SnPbSSe (No. 160) was studied in vdW-DF-cx, where its volume per atom equals 26.2 Å³ per atom.

PbSnCdTe3 (I4mm) was studied in PBEsol, where its volume per atom equals 30.6 Å³ per atom.

Within PBE, Sr₂SnPbO₆ (No. 123) is found to have a volume per atom of 14.8 Å³ per atom.

FeGa (Pm-3m) was studied in LDA, where its volume per atom equals 11.4 Å³ per atom. Experimentally, FeGa (R-3m) has a volume of 13.33 Å³/atom (diffraction).

Within GFN1-xTB (tight binding), NbMoS₄ (No. 187) (-1% uniaxial strain along [1-100]) is found to have a volume per atom of 16.9 Å³ per atom.

BiSb₃SeTe₅ (No. 160) (+1% biaxial strain in the (0001) plane) was studied in PBE+D3(BJ), where its volume per atom equals 31.3 Å³ per atom.

InGa3Al2As6 (P3m1) (+1% biaxial strain in the (11-20) plane) was studied in PET-OMAD-S (machine-learned potential), where its volume per atom equals 24.0 Å³ per atom.

YMn4Ni3O12 (Im-3) was studied in PBE+U, where its volume per atom equals 10.0 Å³ per atom.